Simulation summary

SOGGA gives the (11-20) surface of ScAu2AgGa2 (P-3m1) (8.9 Å film) (remark: doubtful: it includes the strain energy of another functional's geometry) a surface energy of 1.29 J/m².

r2SCAN+D3(BJ)-ATM predicts that neutral antisite Sc on the Rh sublattice (Sc$_\text{Rh}$) in Rh1 Sc1 Zn4 (No. 216) (24-atom supercell) (remark: doubtful) has a net spin moment of the cell of 0.370 μB and a largest spin moment on one atom of 0.117 μB.

r2SCAN predicts that F3 Pd1 (No. 150) has a volume of 15.3 Å³ per atom. As measured, it has a volume of 13.03 Å³/atom (diffraction).

PBEsol predicts that neutral antisite Ge on the Al sublattice (Ge$_\text{Al}$) in Al3 Ge2 Pt1 Y3 (No. 189) (27-atom supercell) has a density of states within about 0.4 eV of the Fermi level of 0.406 states/eV per atom.

LDA gives Br6 Ca1 Pb2 (No. 12) a lowest optical phonon at the zone centre (negative if imaginary) of 29.37 cm⁻¹.

r2SCAN+SOC gives the Au1 Ba1 Sc1 Te3(010) surface (No. 11) (13.0 Å thick) (remark: doubtful: it includes the strain energy of another functional's geometry) a surface energy of 0.43 J/m².

r2SCAN+rVV10+SOC predicts that neutral antisite Zn on the Na sublattice (Zn$_\text{Na}$) in Na1 P1 Zn1 (No. 194) (24-atom cell, chemical potentials of the pure elements) (remark: doubtful: it includes the strain energy of another functional's geometry) has a defect formation energy of 2.60 eV.

HSE06 gives the (001) surface of BaAgI3 (C2/m) (5.1 Å film) a calculated band gap of 4.09 eV.

r2SCAN gives a neutral Sr vacancy (V$_\text{Sr}$) in Se2 Sr1 (No. 15) (24-atom supercell) a calculated widest gap near the Fermi level of 0.956 eV and a calculated gap between filled and empty levels of 0.000 eV.

HSE06 predicts that Ni substituting for Pd in Pd2Cu2Sn (C2/m) (1 in 12) has a substitution energy of 0.91 eV.

r2SCAN predicts that Au4 Cu4 Ru1 (No. 139) has an energy of formation of 0.13 eV per atom.

PBEsol gives the Ge2 Ir2 Tb1(100) surface (No. 129) (6.3 Å thick) a density of states within about 0.2 eV of the Fermi level of 1.783 states/eV per atom, a spin polarisation near the Fermi level of -72.93 % and a largest spin moment on one atom of 5.843 μB.